Simulation summary

Task: estimate the PBE+D3(BJ) result for a 2D sheet of trigonal ordered GaSe0.5S0.5 (P3m1, trigonal) (2-layer stack).
Answer: cleaving energy 0.32 J/m2

Q: What does GGA-PBEsol give for Pb replacing Bi in tetragonal K2AgBiSb2 (P-4m2, tetragonal) (substitution level 1/4)?
A: The energy of substitution is -0.03 eV.

Task: estimate the rVV10 result for a neutral Mo vacancy (site 2 of 2) in Ta2Mo2SSe7 (P3m1) (36-atom cell, from the pure elements) (remark: doubtful: it includes the strain energy of another functional's geometry).
Answer: E_f 4.71 eV

Q: What does r²SCAN give for a neutral Si interstitial in GeSi5N8 (Pm) (28-atom cell)?
A: The calculated largest energy gap near the Fermi level is 3.305 eV and the calculated highest occupied to lowest unoccupied eigenvalue gap is 0.106 eV.

Q: What does GGA-PBE give for In replacing Cd (next to 4 S) in orthorhombic Cd2ZnS2Se (Imm2, orthorhombic) (with 10% indium)?
A: The calculated largest energy gap near the Fermi level is 0.735 eV and the calculated highest occupied to lowest unoccupied eigenvalue gap is 0.000 eV.

Q: What does PET-MAD-S 1.6+D3(BJ) (machine-learned potential) give for monoclinic AlInB6N4P4 (Pm, monoclinic)?
A: The mean atomic volume is 13.3 Å^3/atom.

Task: estimate the rev-vdW-DF2 result for a 2D sheet of 3R-tungsten disulphide (R3m, rhombohedral) (layer number N = 1).
Answer: ionization potential 5.91 eV
Measurements on WS2 (R3m) find an ionisation energy of 5.74 eV (film, 1 layer).

Task: estimate the GGA-PBEsol result for a 2D sheet of rhombohedral GeCrTe3 (R-3, rhombohedral) (layer number N = 1).
Answer: ionization potential 4.84 eV

Q: What does GW (G0W0@PBE) give for rhombohedral ordered In0.5Al1.5O3 (R3, rhombohedral)?
A: The calculated Eg is 5.58 eV.

Task: estimate the MEAM (force field) result for α-titanium(11-20) surface (P63/mmc, hexagonal) (film 7.3 angstroms in thickness).
Answer: surface formation energy 2.35 J/m2
In the lab, Ti (P63/mmc) shows a mean surface energy of 1.7 J/m².

Task: estimate the GGA-PBE result for a neutral Si-site vacancy (next to 2 Si, 3 Ti and 4 Zr) in orthorhombic ordered Zr0.5Ti0.5Si (Pmn21, orthorhombic) (32-atom supercell, referenced to the pure elements) (remark: doubtful: it includes the strain energy of another functional's geometry).
Answer: E_f 2.64 eV

Q: What does PBE+D3(BJ) give for P replacing Se (site 3 of 3) in orthorhombic W3MoSe6Te2 (Pmm2, orthorhombic) (substitution level 1/12)?
A: The a-axis lattice constant is 3.329 Å, the unit-cell parameter b is 12.99 Å, the unit-cell edge length c is 5.758 Å, the avg. dopant–NN distance (3 neighbors) is 2.405 Å and the ΔV_atom/V_atom is -1.215 %.

Q: What does GGA-PBEsol give for a neutral Zr antisite on the Hf site (site 2 of 2) in monoclinic Hf2ZrTiSi8 (Pm, monoclinic) (cell size N_atoms = 24)?
A: The DOS near EF (about ±0.4 eV) is 0.243 states/eV per atom.

Task: estimate the revPBE result for Fe replacing Ga (site 1 of 5) in monoclinic Ga5AlPAs5 (Pm, monoclinic) (substitution level 1/10) (remark: doubtful: the moment doesn't fit the electron count, so bands are partly filled on this k-mesh).
Answer: total spin moment per cell 3.148 μ_B and maximum local spin moment 2.651 μ_B

Task: estimate the GGA-PBE result for Bi replacing Ge in tetragonal zirconium germanate (ZrGeO4) (P4/nbm, tetragonal) (substitution level 1/4) (remark: doubtful: it includes the strain energy of another functional's geometry).
Answer: energy of substitution 3.08 eV

Q: What does PBEsol+D3 give for the (100) surface of Ga2PAs (C2/m) (19.7 Å film)?
A: The electron affinity (EA) is 4.52 eV.

Q: What does PET-OMAD-S (machine-learned potential) give for tetragonal ordered Cd0.5Zn0.5Te (I-42d, tetragonal)?
A: The mean atomic volume is 31.0 Å^3/atom.

Task: estimate the PET-OMat-S (machine-learned potential) result for the (110) surface of Pb2SSe (P2/m) (3.7 Å film).
Answer: surface formation energy 0.39 J/m2

Q: What does GGA-PBEsol give for cubic InWO3 (Pm-3m, cubic)?
A: The Debye temperature derived from elastic moduli is 463.4 K.

Task: estimate the PET-OMat-S (machine-learned potential) result for orthorhombic Fe2Co3Ni3 (Pmmm, orthorhombic).
Answer: mean atomic volume 11.0 Å^3/atom

Task: estimate the rev-vdW-DF2 result for litharge (lead monoxide) (remark: doubtful).
Answer: unit-cell edge length c 5.040 Å
In the lab, it shows c = 5 Å (red, tetragonal, X-ray diffraction).

Q: What does MACE-MPA-0+D3(BJ) (machine-learned potential) give for a 2D sheet of monoclinic ScVAs2Br2 (Pm, monoclinic) (2-layer stack)?
A: The cleaving energy is 0.39 J/m2.

Q: What does r2SCAN+D3(BJ) give for a 2D sheet of monoclinic MoSSe (Cm, monoclinic) (2-layer stack) (remark: doubtful)?
A: The electron affinity (EA) is 4.23 eV.

Task: estimate the GGA-PBE result for a neutral Al-site vacancy (site 2 of 5) in trigonal ordered W0.5Mo0.5Al5 (P312, trigonal) (cell size N_atoms = 36).
Answer: DOS near EF (about ±0.4 eV) 0.282 states/eV per atom

Q: What does GGA-PBE give for cubic ordered Na0.75Li0.25Cl (P-43m, cubic)?
A: The max. Γ phonon freq. (computed cell) is 295.4 cm^-1.

Task: estimate the r²SCAN result for Ga replacing Si in tetragonal LaRu2Si2 (I4/mmm, tetragonal) (substitution level 1/10).
Answer: a-axis lattice constant 4.250 Å, unit-cell edge length c 9.958 Å, avg. dopant–NN distance (4 neighbors) 2.486 Å and ΔV_atom/V_atom 0.735 %

Task: estimate the GGA-PBEsol result for monoclinic lithium sodium carbonate (NaLiCO3) (C2/m, monoclinic) (remark: doubtful: the cell and its end members may not have kept one structure).
Answer: energy of mixing ΔE_mix (reference states: Na2CO3 and Li2CO3, both in space group C2/m) 56.00 meV/atom

Q: What does GGA-PBE give for PtPdAuIn (Pmm2)?
A: The a-axis lattice constant is 3.033 Å, the unit-cell parameter b is 3.828 Å, the unit-cell edge length c is 5.937 Å, the theoretical density is 14.78 g/cm3, the average nearest-neighbor distance ⟨dNN⟩ is 2.849 Å and the shortest nearest-neighbor distance is 2.845 Å.

Task: estimate the r²SCAN result for S substituting for N (next to 1 In and 3 Sc) in ScInN2 (Pmn21) (1 in 16).
Answer: a-axis lattice constant 3.550 Å, unit-cell parameter b 7.017 Å, unit-cell edge length c 5.002 Å, avg. dopant–NN distance (4 neighbors) 2.489 Å and ΔV_atom/V_atom 3.939 %

Q: What does GGA-PBE give for tetragonal NbSiAs(100) surface (P4/nmm, tetragonal) (film 7.0 angstroms in thickness)?
A: The DOS near EF (about ±0.2 eV) is 0.598 states/eV per atom.

Task: estimate the MACE-MPA-0 (machine-learned potential) result for rhombohedral Sc2AlInO6 (R3, rhombohedral).
Answer: E_form -3.02 eV/atom

Q: What does SevenNet-0 (machine-learned potential) give for a neutral Mg vacancy in MgSb2O6 (P42/mnm) (36-atom cell, from the pure elements)?
A: The E_f is 8.94 eV.